{"compound": "Al₃C₃In", "space_group": "#187", "system": "Sn substituting for In (Sn_In), substitution level 1/4", "method": "PBEsol", "cell parameter a [Å]": 3.401, "c [Å]": 9.434, "mean distance between the dopant and its 2 nearest neighbours [Å]": 2.081, "volume change per atom [%]": -0.159}
{"compound": "PtRh", "space_group": "#123", "method": "PBE", "cell parameter a [Å]": 2.762, "c [Å]": 3.888, "volumetric mass density [g/cm³]": 16.68, "average nearest-neighbour interatomic distance [Å]": 2.756, "minimum nearest-neighbour distance [Å]": 2.756}
{"compound": "PdSSe", "space_group": "#14", "method": "PBEsol", "cell parameter a [Å]": 7.336, "unit-cell parameter b [Å]": 5.609, "c [Å]": 5.723, "volumetric mass density [g/cm³]": 6.136, "average nearest-neighbour interatomic distance [Å]": 2.286, "conventional-cell β [deg]": 91.53}
{"compound": "S₂W", "system": "nanosheet", "method": "LDA", "cell parameter a [Å]": 3.122, "out-of-plane distance between the outermost atoms [Å]": 3.119}
{"compound": "Ge₂SiSn₃", "space_group": "#156", "method": "PBEsol", "cell parameter a [Å]": 4.270, "c [Å]": 10.66, "volumetric mass density [g/cm³]": 5.222, "average nearest-neighbour interatomic distance [Å]": 2.576, "minimum interatomic distance excluding H atoms [Å]": 2.470}
{"compound": "CsSi", "space_group": "#142", "method": "PBEsol", "cell parameter a [Å]": 11.20, "c [Å]": 18.21}
{"compound": "S₂SeZn₃", "space_group": "#8", "system": "Cl substituting for Se (Cl_Se) (site 2 of 2), substitution level 1/6", "method": "PBE", "cell parameter a [Å]": 14.52, "unit-cell parameter b [Å]": 3.934, "c [Å]": 9.400, "mean distance between the dopant and its 4 nearest neighbours [Å]": 2.603, "volume change per atom [%]": 1.279}
{"compound": "Ge2N2O", "space_group": "Cmc21", "method": "PBE", "cell parameter a [Å]": 9.459, "unit-cell parameter b [Å]": 5.849, "c [Å]": 5.193, "volumetric mass density [g/cm³]": 4.375, "average nearest-neighbour interatomic distance [Å]": 1.816, "minimum nearest-neighbour distance [Å]": 1.793, "experiment": "a = 9.312, b = 5.755, c = 5.105 Å (diffraction, on the paper's own axes)"}
{"compound": "Ir₃Ru₇", "space_group": "#156", "system": "Mn substituting for Ru (Mn_Ru) (site 6 of 7), Mn doping level: 4.76%", "method": "PBEsol", "cell parameter a [Å]": 2.697, "c [Å]": 21.37, "mean distance between the dopant and its 12 nearest neighbours [Å]": 2.637, "volume change per atom [%]": -0.622}
{"compound": "Al₂S₄Zn", "space_group": "#82", "system": "Ge substituting for Al (Ge_Al) (site 1 of 2), Ge doping level: 25%", "method": "r²SCAN", "cell parameter a [Å]": 5.366, "c [Å]": 10.39, "mean distance between the dopant and its 4 nearest neighbours [Å]": 2.400, "volume change per atom [%]": 2.720}
{"compound": "BiSbS3", "space_group": "C2/m", "method": "PBE+D3(BJ)", "cell parameter a [Å]": 14.22, "unit-cell parameter b [Å]": 3.840, "c [Å]": 8.804, "volumetric mass density [g/cm³]": 5.910, "average nearest-neighbour interatomic distance [Å]": 2.566, "conventional-cell β [deg]": 93.65}
{"compound": "Ge₂PbSn", "space_group": "#25", "system": "In substituting for Sn (In_Sn), In doping level: 12.5%", "method": "PBEsol", "cell parameter a [Å]": 4.148, "unit-cell parameter b [Å]": 4.447, "c [Å]": 6.485, "mean distance between the dopant and its 4 nearest neighbours [Å]": 2.773, "volume change per atom [%]": -0.502}
{"compound": "cubic CsLiMoO₄", "system": "Pb substituting for Li (Pb_Li), substitution level 1/4", "method": "PBEsol", "cell parameter a [Å]": 8.791, "mean distance between the dopant and its 4 nearest neighbours [Å]": 2.315, "volume change per atom [%]": 14.39}
{"compound": "Ta3Nb2C5", "space_group": "Immm", "method": "PBEsol", "cell parameter a [Å]": 3.146, "unit-cell parameter b [Å]": 4.446, "c [Å]": 15.70, "volumetric mass density [g/cm³]": 11.93, "average nearest-neighbour interatomic distance [Å]": 2.219, "average bond length from C to its 6 closest atoms [Å]": 2.223}
{"compound": "Ru₂Si₂Y", "space_group": "#139", "method": "r²SCAN", "cell parameter a [Å]": 4.167, "c [Å]": 9.535, "experiment": "a = 4.158, c = 9.546 Å (ThCr2Si2-type body-centered tetragonal, quoted experimental structure)"}
{"compound": "trigonal Te", "method": "PBEsol", "cell parameter a [Å]": 4.301, "c [Å]": 5.960, "volumetric mass density [g/cm³]": 6.658, "average nearest-neighbour interatomic distance [Å]": 2.918, "minimum nearest-neighbour distance [Å]": 2.918, "experiment": "a = 4.45 Å (hex), density = 6.25 g/cm³ (hexagonal-rhombohedral)"}
{"compound": "CaF₂", "space_group": "#136", "method": "PBE", "cell parameter a [Å]": 5.235, "c [Å]": 3.584, "volumetric mass density [g/cm³]": 2.639, "average nearest-neighbour interatomic distance [Å]": 2.274, "average bond length from Ca to its 6 closest atoms [Å]": 2.286, "experiment": "CaF2 (fcc, Fm-3m): density = 3.181 g/cm³"}
{"compound": "WO3", "space_group": "P-421m", "system": "Ta substituting for W, 12.5% Ta", "method": "r²SCAN", "remark": "doubtful: the cells may differ in a second way, such as a distortion that only some of them made, so their differences needn't come from the stated change", "cell parameter a [Å]": 7.657, "c [Å]": 3.856, "mean distance between the dopant and its 6 nearest neighbours [Å]": 1.973, "volume change per atom [%]": 0.758}
{"compound": "C₄GeSi₄Sn", "space_group": "#8", "system": "B substituting for C (B_C) (site 1 of 4), substitution level 1/12", "method": "PBE", "cell parameter a [Å]": 5.753, "unit-cell parameter b [Å]": 3.322, "c [Å]": 14.30, "mean distance between the dopant and its 4 nearest neighbours [Å]": 2.010, "volume change per atom [%]": 1.412}
{"compound": "defect chalcopyrite HgIn2Te4", "space_group": "I-4", "system": "Zr substituting for In (site 1 of 2), 10% Zr", "method": "r²SCAN", "cell parameter a [Å]": 6.394, "c [Å]": 12.56, "mean distance between the dopant and its 4 nearest neighbours [Å]": 2.778, "volume change per atom [%]": 1.091}
{"compound": "CGeSi6", "space_group": "P3m1", "system": "Sb substituting for Ge, 1 in 4", "method": "PBE", "cell parameter a [Å]": 3.734, "c [Å]": 12.33, "mean distance between the dopant and its 4 nearest neighbours [Å]": 2.564, "volume change per atom [%]": 2.454}
{"compound": "Al₄CoCu₂Ir", "space_group": "#35", "method": "PBEsol", "cell parameter a [Å]": 5.020, "unit-cell parameter b [Å]": 7.953, "c [Å]": 5.098}
{"compound": "Ge₂SbScTe₅", "space_group": "#156", "method": "rVV10", "cell parameter a [Å]": 4.282, "c [Å]": 17.29}
{"compound": "MgO₄Zn₃", "space_group": "#156", "system": "Ag substituting for Mg (Ag_Mg), substitution level 1/4", "method": "PBE", "cell parameter a [Å]": 3.300, "c [Å]": 10.68, "mean distance between the dopant and its 4 nearest neighbours [Å]": 2.219, "volume change per atom [%]": 1.927}